DFT results

| Formula | Symmetry | System | Theory | Remark | Result | measured |
|---|---|---|---|---|---|---|
| cubic MgVRuCo | F4̄3m, cubic | neutral ruthenium vacancy, 32-atom supercell | HSE06 | doubtful: the average over energy may be far from the value at the Fermi level itself, and can even change the other way | mean density of states in a window of roughly ±0.4 eV centred on EF 0.281 states/eV per atom | - |
| hexagonal Zr₄GaC₃ | P6₃/mmc, hexagonal | - | HISS | - | mean density of states in a window of roughly ±0.4 eV centred on EF 0.169 states/eV per atom | - |
| LiNbO3-type LiReO₃ | - | - | HSE06 | - | mean density of states in a window of roughly ±0.4 eV centred on EF 0.342 states/eV per atom | - |
| Heusler-type Mn₃Si | - | - | r2SCAN | - | mean density of states in a window of roughly ±0.4 eV centred on EF 0.641 states/eV per atom; spin polarization near EF -37.38 %; largest local spin magnetic moment μ_spin 1.700 Bohr magnetons | ordered moment 0.19 μB (single crystal, for Mn, single-crystal neutron diffraction) |
| tetragonal Ta₂Ru₃Co₃ | P4mm, tetragonal | neutral ruthenium-on-cobalt antisite defect (next to 4 Co, 4 Ru and 4 Ta), 32-atom supercell | AM05 | - | mean density of states in a window of roughly ±0.4 eV centred on EF 1.119 states/eV per atom | - |
| trigonal HfTiSe₂Te₂ | P3m1, trigonal | - | r2SCAN+D3(BJ)-ATM | - | mean density of states in a window of roughly ±0.4 eV centred on EF 0.367 states/eV per atom | - |
| trigonal FeCo₇Ni₂ | P3m1, trigonal | zinc on the cobalt site (site 3 of 7), with 14.3% zinc | HSE12s | doubtful: the run may have ended in a false, metastable or unconverged electronic or spin state | mean density of states in a window of roughly ±0.4 eV centred on EF 0.380 states/eV per atom; spin polarization near EF -45.70 %; total magnetization of the cell 15.68 Bohr magnetons; largest local spin magnetic moment μ_spin 3.145 Bohr magnetons | - |
| cubic Ba₂As | Fm3̄m, cubic | - | HISS | - | mean density of states in a window of roughly ±0.4 eV centred on EF 0.535 states/eV per atom | - |
| B11 TiAu | - | bismuth on the gold site, 1 out of 16 | HSE06 | - | mean density of states in a window of roughly ±0.4 eV centred on EF 0.341 states/eV per atom | - |
| orthorhombic NpIr₂Si₂ | Cmme, orthorhombic | neutral iridium vacancy (5-fold site), 30-atom supercell | LDA | not the ground state | mean density of states in a window of roughly ±0.4 eV centred on EF 1.735 states/eV per atom; spin polarization near EF 69.95 %; total magnetization of the cell 20.6 Bohr magnetons; largest local spin magnetic moment μ_spin 3.252 Bohr magnetons | - |
| monoclinic Hf₃Cu₄Si₄ | C2/m, monoclinic | arsenic on the silicon site (3-fold site), 1 out of 12 | PBEsol | - | mean density of states in a window of roughly ±0.4 eV centred on EF 0.399 states/eV per atom | - |
| tetragonal Fe₃Pd₄Co | I4/mmm, tetragonal | - | HSE06 | - | mean density of states in a window of roughly ±0.4 eV centred on EF 0.357 states/eV per atom; spin polarization near EF -46.59 %; largest local spin magnetic moment μ_spin 3.570 Bohr magnetons | - |
| hexagonal Ta₃B₂As | P6₃/mmc, hexagonal | neutral tantalum self-interstitial, 36-atom supercell | r2SCAN | - | mean density of states in a window of roughly ±0.4 eV centred on EF 0.253 states/eV per atom | - |
| hexagonal Cu₆InGa | P6̄m2, hexagonal | neutral indium-on-copper antisite defect (site 2 of 2), 24-atom supercell | LDA | - | mean density of states in a window of roughly ±0.4 eV centred on EF 0.295 states/eV per atom | - |
| rock-salt CdO | - | - | AM05 | - | mean density of states in a window of roughly ±0.4 eV centred on EF 0.293 states/eV per atom | - |
| Ru3CoNi2Al6 | I4/mmm | neutral Al-on-Ru antisite (site 2 of 2), 24-atom cell | LAK | - | mean density of states in a window of roughly ±0.4 eV centred on EF 0.305 states/eV per atom | - |